Calculated properties

crystal & symmetry & system & method & phonon-limited basal-plane resistivity at 300 K [μΩ cm] & phonon-limited electrical resistivity ρ$_{c}$ at 300 K [μΩ cm] & electron-phonon coupling constant λ & electronic mean free path at T = 300 K [nm] & experiment \\
\hline
Zr6CN5 & P-31m & on the lattice of Nb6CN5 & GGA-PBEsol & 16.98 & 8.681 & 0.361 & 10.99 & - \\
HfZr$_{2}$C$_{2}$N & P$\bar{3}$m1 & on the lattice of Zr2NbC2N & GGA-PBEsol & 8.760 & 12.13 & 0.287 & 16.04 & - \\
AgScMg$_{2}$ & P4mm & on the lattice of Mg2ScCu & GGA-PBEsol & 11.21 & 12.55 & 0.262 & 10.25 & - \\
AlB2-type titanium diboride & - & - & GGA-PBEsol & 5.968 & 7.512 & 0.116 & 40.57 & resistivity 7.4 μΩ cm (polycrystal, 99% dense, 298 K, four-point ac impedance), resistivity 6.5 μΩ cm (single crystal, along c, 293 K) \\
ZrTaAg & P4/nmm & - & r²SCAN & 27.66 & 40.71 & 0.636 & 3.933 & - \\
InZrAg & P63/mmc & on the lattice of MgZrAg & r²SCAN & 100.8 & 15.17 & 0.729 & 3.369 & - \\
Sc$_{2}$NS & R3m & - & r²SCAN & 31.12 & 149.4 & 0.443 & 3.992 & - \\
Ta$_{2}$V & I4/mmm & - & GGA-PBEsol & 20.30 & 29.80 & 1.067 & 2.317 & - \\
PdTi & P4/nmm & - & GGA-PBEsol & 18.93 & 32.18 & 0.375 & 5.402 & - \\
Ag2NiAl3 & P4/mmm & on the lattice of Rh2NiAl3 & GGA-PBEsol & 5.321 & 5.871 & 0.214 & 28.61 & - \\
bct indium & - & +1% uniaxial strain along [001] & GGA-PBEsol & 7.716 & 7.519 & 0.897 & 9.967 & unstrained In (I4/mmm): resistivity 8.33 μΩ cm (in the basal plane, 298 K), resistivity 7.94 μΩ cm (along c, 298 K); unstrained In (fct, I4/mmm): electron–phonon coupling constant 0.834 (tunnelling spectroscopy) \\
IrLaCa & I4mm & - & r²SCAN & 26.72 & 70.33 & 0.274 & 12.21 & - \\
AlTi$_{2}$C & R3m & - & r²SCAN & 9.922 & 89.88 & 0.158 & 14.06 & AlTi2C (P63/mmc): resistivity 39 μΩ cm (300 K), resistivity 40 μΩ cm (ceramic) \\
GaPt$_{2}$Sc & I4/mmm & - & r²SCAN & 48.40 & 27.79 & 0.179 & 12.34 & - \\
niobium indium carbide (Nb$_{2}$InC) & R$\bar{3}$m & - & r²SCAN & 26.55 & 25.82 & 0.489 & 5.749 & - \\
AgPtNiZn & I-4m2 & - & r²SCAN & 6.206 & 5.205 & 0.207 & 16.24 & - \\